First-principles data

zinc blende ZnSe, (1 1 0)-oriented surface, 8.0 Å slab / DFT-LDA / theoretical lowest direct bandgap: 1.758 eV [measured: bulk ZnSe (cubic, F-43m): band gap 2.67 eV (300 K)]
Pb3SeTe2 (P-3m1), (10-10)-oriented surface, 15.8 Å slab / DFT-LDA / theoretical lowest direct bandgap: 0.561 eV
wurtzite zinc(II) oxide (P6_3mc), (10-10)-oriented surface, 8.4 Å slab / GGA-PBE / theoretical lowest direct bandgap: 1.245 eV [measured: bulk ZnO (wurtzite, P63mc): band gap 3.37 eV (bulk)]
ordered AlP0.25As0.75 (Cm), (0 1 0)-oriented surface, 4.0 Å slab / HSE06@PBE / theoretical lowest direct bandgap: 2.890 eV
α-germanium monotelluride, (11-20)-oriented surface, 10.4 Å slab / PW91 / theoretical lowest direct bandgap: 0.690 eV
titania-II (Pbcn) / GGA-PBEsol / theoretical lowest direct bandgap: 2.721 eV [measured: TiO2 (anatase, I41/amd): smallest direct gap 3.5 eV]
alpha-cristobalite silicon dioxide (P4_12_12), (0 0 1)-oriented surface, 8.8 Å slab / r²SCAN / theoretical lowest direct bandgap: 4.264 eV [measured: bulk SiO2 (P42/mnm): optical gap 8.75 eV (single crystal, 290 K, optical absorption threshold)]
ordered InP0.2As0.8 (I-4m2), (1 0 0)-oriented surface, 4.3 Å slab / GGA-PBEsol / theoretical lowest direct bandgap: 1.475 eV
NaLiH4N2 (Fdd2), (0 1 0)-oriented surface, 6.3 Å slab / HSEsol / theoretical lowest direct bandgap: 3.466 eV
2H-zinc(II) sulfide, (10-10)-oriented surface, 6.7 Å slab / PBE0@PBE / theoretical lowest direct bandgap: 4.207 eV [measured: bulk ZnS (P63mc): band gap 3.87 eV]
Mg5ZnO6 (C2/m), (1 0 0)-oriented surface, 19.0 Å slab / r²SCAN / theoretical lowest direct bandgap: 4.028 eV
CdZnSeTe (P3m1), (11-20) surface, 6.5 Å film / HSE06@PBE / theoretical lowest direct bandgap: 2.512 eV
Si2GeN4 (P2_1/m), (0 1 0)-oriented surface, 4.5 Å slab / GGA-PBEsol / theoretical lowest direct bandgap: 0.639 eV
fergusonite YNbO4 (C2/c) / PBE0@PBE / theoretical lowest direct bandgap: 6.468 eV [measured: optical gap 4.1 eV (absorbance spectrum)]
Janus PtSSe (P3m1), sheet, 1 layer / GGA-PBE / theoretical lowest direct bandgap: 1.662 eV
GaAlO3 (R-3), (11-20)-oriented surface, 4.9 Å slab / HSE06@PBE / theoretical lowest direct bandgap: 3.621 eV [measured: GaAlO3 (alloy, R-3c): band gap 6.45 eV (film, XPS energy-loss onset)]